First-principles data

- H8TiN2F6 (space group P-3m1), at 1 GPa: HSE06+BSE electron–hole binding energy of the lowest direct excitonic state 3.448 eV, photon energy of the first optically allowed exciton resonance 4.326 eV, photon energy at which the absorption coefficient reaches 10 μm⁻¹ 4.776 eV, spectral reflectance at 589 nm 5.488 %, real refractive index (589 nm) 1.612
- C7Cl9N (space group Fdd2, no. 43): r2SCAN+D3(BJ) ΔE_f -0.13 eV atom⁻¹
- Al4Te4BrClI2 (space group P1): r2SCAN+D3(BJ) directionally averaged hole effective mass (harmonic mean) 0.660 mₑ
- HfAg (space group P4/nmm), +2.25% shear strain between [100] and [001]: r2SCAN meta-GGA near-Fermi-level density of states (DOS, window half-width ≈ 0.2 eV) 0.518 states/eV per atom, average electron speed at the Fermi level 4.766 10⁵ m/s, strain energy per atom 2.310 meV per atom, shear stress component 1.703 GPa
- Br2Cl4Cs2Te (space group I4/mmm, no. 139): HSE06 hybrid DFT atomic volume 35.9 A^3/atom
- UPdAs2 (space group P4/nmm): LDA (VWN) near-Fermi-level density of states (DOS, window half-width ≈ 0.4 eV) 1.557 states/eV per atom, largest on-site spin moment 1.255 μB [lab value: ordered moment = 1.69 μB (for U, 8.7 K, neutron diffraction)]
- Nb2Se8TaW (space group P-6m2, no. 187): r2SCAN+rVV10 atomic volume 22.0 A^3/atom
- CoNbPb (space group P-62m, no. 189): r2SCAN meta-GGA near-Fermi-level density of states (DOS, window half-width ≈ 0.2 eV) 0.643 states/eV per atom, degree of spin polarisation around E_F 61.46 %, largest on-site spin moment 1.247 μB